Computed values

Formula & Symmetry & Case & observed & Theory & V/N [A^3/atom] \\
\hline
selenium dioxide (SeO2) & Pmc2_1 & - & SeO2 (P42/mbc): volume 14.75 Å³/atom (286 K, diffraction) & rVV10 & 14.7 \\
CaLa2Ga3 & P4/mmm & - & - & HISS & 26.1 \\
Pd5Pt & Cmmm & - & - & DFT-PBEsol & 14.6 \\
Ir2NiCuAl4 & Cmmm & - & - & DFT-HSE06 & 12.9 \\
BaAu & P6_3/mmc & - & BaAu (Pnma): volume 32.83 Å³/atom (diffraction) & DFT (LDA) & 32.2 \\
BaSr2CaPt & P4/mmm & - & - & AM05 & 41.6 \\
Sc2AlN3 & I4/mmm & +0.75% [001] uniaxial strain & - & DFT-PBEsol & 10.4 \\
In6NbSbTe4 & C2/m & - & - & DFT-r2SCAN & 29.1 \\